Computed values

wurtzite magnesium telluride, neutral interstitial F atom, simulation box of 36 atoms | GGA-PBE | calculated widest gap near the Fermi level: 2.029 eV | calculated gap between filled and empty levels: 0.000 eV; vs measured: undoped MgTe (β, wurtzite, P63mc): band gap 3.49 eV (direct)
Bi4 Sb2 Te9, neutral antisite Bi on the Sb sublattice in a sheet, simulation box of 30 atoms | PBEsol+D3(BJ) | calculated widest gap near the Fermi level: 0.740 eV | calculated gap between filled and empty levels: 0.740 eV
Mo1 S1 Se1 [P-6m2, No. 187], As atom occupying a Se lattice site, 1 in every 8 substituted | optB86b-vdW | calculated widest gap near the Fermi level: 0.417 eV | calculated gap between filled and empty levels: 0.000 eV; vs measured: Mo1 S1 Se1 (P3m1): optical gap 1.68 eV (film, 1 layer, photoluminescence)
K2SnAs2 [C2/c] | GGA-PBEsol (remark: doubtful: it relaxed to a cell whose proportions differ from the given one's by over 8%) | calculated widest gap near the Fermi level: 0.857 eV | calculated gap between filled and empty levels: 0.857 eV